At the PBE level, orthorhombic ordered Na0.5Li0.5TaO3 in No. 65 shows an energy of formation of -2.65 eV per atom.
According to LDA, Nb2W2Se5Te3 in P3m1 (remark: doubtful: it includes the strain energy of another functional's geometry) has an energy of formation of -0.54 eV per atom.
According to LDA, rhombohedral CrTi4C5 in No. 166 has a net moment of 0.01 μB per atom.
At the LDA level, W3GeSi5 in Imm2 (+2.25% shear strain between [100] and [001]) shows a density of states within about 0.2 eV of the Fermi level of 0.121 states/eV per atom.
At the PBE level, monoclinic GaIn2As3 in No. 8 (Cm ordering) shows an energy of formation of -0.26 eV per atom.
According to PBE, tetragonal PdTl2Cl4 in No. 123 has a volume of 32.3 Å³ per atom. Measurements on PdTl2Cl4 (P4/mmm) find a volume of 31.39 Å³/atom (diffraction).
At the PBEsol level, orthorhombic Nb3W in No. 51 shows a bulk modulus of 212 GPa.
At the GFN1-xTB (tight binding) level, a sheet of PtS2 shows a calculated band gap of 1.50 eV.
According to LDA, hexagonal PtMnAs in No. 189 (nonmagnetic calculation) (remark: doubtful) has a density of states within about 0.4 eV of the Fermi level of 1.690 states/eV per atom.
At the PBEsol level, monoclinic ordered PdNiGe0.5Si1.5 in No. 6 (under biaxial strain of -0.75% in the (010) plane) shows a density of states within about 0.2 eV of the Fermi level of 0.249 states/eV per atom, an energy relative to the unstrained cell of 0.918 meV/atom and a mean in-plane stress, positive in tension of -1.396 GPa.
At the PBE level, monoclinic In3Ge2 in No. 12 shows a calculated band gap of 0.00 eV.
According to PET-OMAD-S (machine-learned potential), rhombohedral Sc2O3 in No. 167 has a lowest optical phonon at the zone centre (negative if imaginary) of 200.3 cm⁻¹.
According to r2SCAN, cubic IrSrBa2O6 in No. 225 (remark: not the ground state) has a calculated band gap of 0.39 eV.
At the MACE-MPA-0 (machine-learned potential) level, monoclinic ordered Si0.5Ge0.5 in No. 6 (-1% uniaxial strain parallel to [001]) shows a volume of 21.6 Å³ per atom.
At the PBEsol level, orthorhombic InYSr2Se5 in No. 36 shows a volume of 26.8 Å³ per atom.
According to PBE, bcc Ti (remark: doubtful: the cell is unstable against strain in DFT) has an elastic constant C11 of 91.69 GPa, an elastic constant C12 of 115.9 GPa and an elastic constant C44 of 40.41 GPa.
At the revPBE level, a sheet of SnHfSeS3 (in-plane uniaxial ε = +1.6%, ⊥ shortest lattice translation) (remark: doubtful) shows a hole mass (harmonic mean over directions) of 0.334 m_e.
According to PBE, triclinic Pb2BaAs2O8 in No. 1 (under biaxial strain of +2% in the (010) plane) has a volume of 16.8 Å³ per atom.
At the PBEsol level, zinc-blende ZnS in F-43m (+2.4% biaxial strain in the (001) plane) (remark: without LO-TO splitting) shows a top optical phonon of 272 cm⁻¹. Experimentally, unstrained ZnS (F-43m) has a highest zone-centre phonon of 277.5 cm⁻¹ (16 K, Raman scattering).
At the PBE0 level, orthorhombic Ag2S in No. 63 ((100) biaxial strain, ε∥ = +2.4%, ε⊥ = 0) shows a calculated smallest direct gap of 2.527 eV. Experimentally, unstrained Ag2S (α, acanthite, P21/c) has a band gap of 0.9 eV (300 K, direct).
At the PBE level, tetragonal ordered KCl0.5Br0.5 in No. 123 (at 1.5 GPa) shows a lowest optical phonon at the zone centre (negative if imaginary) of 46.07 cm⁻¹, a mean electronic relative permittivity of 2.488, a long-wavelength refractive index (mean over directions) of 1.577 and a birefringence (extraordinary less ordinary index) of -0.003.
According to PBE+U, cubic V2Ga2O7 in No. 227 has a largest spin moment on one atom of 0.950 μB.
At the PBE level, monoclinic Ni3TaGeSi3 in No. 6 (under biaxial strain of -0.75% in the (001) plane) shows a volume of 13.6 Å³ per atom.
At the SevenNet-0 (machine-learned potential) level, tetragonal WP in No. 109 (+1% uniaxial strain parallel to [100]) shows an energy relative to the unstrained cell of 0.341 meV/atom and a uniaxial stress, positive in tension of 0.756 GPa.
According to r2SCAN, orthorhombic TiLaNO2 in No. 51 (at 5 GPa) has a volume of 12.0 Å³ per atom.
According to PBEsol, hexagonal SiO2 in No. 182 has a lowest optical phonon at the zone centre (negative if imaginary) of -25.06 cm⁻¹ and a mean electronic relative permittivity of 2.163. Measurements on SiO2 (amorphous) find an electronic permittivity of 2.25.
At the GFN1-xTB (tight binding) level, SiC in Imm2 (-4.5% biaxial strain in the (001) plane) shows a volume of 11.1 Å³ per atom. Experiment gives unstrained SiC (24-layer polytype, R3m) a volume of 10.37 Å³/atom (diffraction).
According to PBEsol, FePdNi2 in R3m (-1% uniaxial strain along [0001]) has a density of states within about 0.2 eV of the Fermi level of 1.208 states/eV per atom, a mean Fermi velocity of 2.628 10⁵ m/s, a spin polarisation near the Fermi level of -67.69 %, a largest spin moment on one atom of 2.686 μB, an energy relative to the unstrained cell of 1.290 meV/atom and a uniaxial stress, positive in tension of -3.202 GPa.
At the SevenNet-l3i5 (machine-learned potential) level, LaYCu2Sb4 in P4mm (+1.2% biaxial strain in the (110) plane) shows an energy relative to the unstrained cell of 1.898 meV/atom and a mean in-plane stress, positive in tension of 1.038 GPa.
According to PBEsol, monoclinic ordered W0.75Mo0.25Ge0.25Si1.75 in No. 8 (under biaxial strain of -1.2% in the (001) plane) has a density of states within about 0.4 eV of the Fermi level of 0.133 states/eV per atom, an energy relative to the unstrained cell of 6.597 meV/atom and a mean in-plane stress, positive in tension of -6.539 GPa.
According to PBE, trigonal Hf3SrBa2O9 in No. 164 has a mean electron mass of 0.48 electron masses.
According to r2SCAN, tetragonal NaInO in No. 123 has a volume of 16.4 Å³ per atom.